Simulation summary

Hf1 Si1 Ta1 in Amm2, uniaxial [010] strain of +1.5% by DFT (PBE) -> volume 18 Å³ per atom
AuCu3-type YSn3 in Pm-3m, uniaxial [111] strain of -3.6% by DFT (PBE) -> volume 26 Å³ per atom
Hf2 O6 Sn1 Sr1 in P4/mmm by DFT (r2SCAN) -> volume 14 Å³ per atom
K3 O8 Ta1 in I-42m, -1.6% (001) biaxial strain by DFT (PBEsol) -> volume 15 Å³ per atom
cubic perovskite BaTiO3, uniaxial [111] strain of -2.4% by rigid-ion Morse (force field) -> volume 13 Å³ per atom [experiment: unstrained BaTiO3 (Pm-3m): volume = 13.14 Å³/atom (298 K, diffraction)]
Hf1 O1 S1 in P213, +0.75% (001) biaxial strain by DFT (PBEsol) -> volume 15 Å³ per atom
Al2 Co1 Rh1 in P4/mmm by MACE-MPA-0 (machine-learned potential) -> volume 13 Å³ per atom
B6 La1 in Pm-3m by DFT (r2SCAN) -> volume 10 Å³ per atom [experiment: volume = 10.26 Å³/atom (diffraction)]
Bi1 Cr6 Ga1 in P-6m2 by DFT (PBE) -> volume 14 Å³ per atom
Sc2AlGaO6 in R3 by DFT (PBEsol) -> volume 10 Å³ per atom
S1 Sn1 in Pnma, +3% (100) biaxial strain by DFT (PBEsol) -> volume 24 Å³ per atom [experiment: unstrained S1 Sn1 (Pnma): volume = 24.19 Å³/atom (diffraction)]
β-quartz SiO2, -1% (0001) biaxial strain by Tersoff (force field) -> volume 14 Å³ per atom [experiment: unstrained SiO2 (P6222): volume = 13.23 Å³/atom (diffraction)]
Cd5Hg3Te8 in Cm by DFT (PBE) -> volume 37 Å³ per atom
CsSnBrI2 perovskite in P4/mmm, -1.5% (001) biaxial strain by DFT (r2SCAN) -> volume 45 Å³ per atom
In4SbBi3 in Pmma, Pmma order with 25% unlike pairs by DFT (PBE) -> volume 31 Å³ per atom
WMo3Te8 in Pmm2, -0.8% biaxial strain in the (010) plane by rev-vdW-DF2 -> volume 25 Å³ per atom